Calculated properties

Crystal; Space group; Case; Theory; Remark; Result; measured
SiSn; Fm-3m; -; SevenNet-l3i5 (machine-learned potential); -; enthalpy of formation 0.35 eV per atom; -
Pt4SSe4Te3; Cm; (001) in-plane biaxial strain of +3.6%, no out-of-plane cell relaxation; r²SCAN+D3(BJ); doubtful; DOS within ~0.4 eV of EF 0.245 states/eV per atom; -
Ag2S; Cmcm; (001)-plane biaxial strain: -2.4%; PET-MAD-S 1.6 (machine-learned potential); -; V/N 20.1 Å³ per atom; unstrained Ag2S (P21/c): volume = 17.97 Å³/atom (diffraction)
NbCrC2; P-6m2; -; DFT (PBEsol); -; V/N 9.7 Å³ per atom; -
Cr2SeTe; P-3m1; -; DFT (PBE); doubtful; enthalpy of formation -0.13 eV per atom; -
SnSe; -; free-standing 2D crystal; HSE06@PBE; -; electron affinity 3.20 eV; -
Sc2YN3; P-3m1; on the lattice of Sc2InN3; DFT (PBE); -; "nearest-neighbor distance averaged over all atoms 2.283 Å; avg. NN distance at the Y site (6 neighbors) 2.356 Å"; -
PtHfSi; Pnma; (001) in-plane biaxial strain of +1.5%, no out-of-plane cell relaxation; PET-OMat-S+D3(BJ) (machine-learned potential); without LO-TO splitting; maximum zone-center phonon frequency (no LO-TO splitting) 376 cm⁻¹; -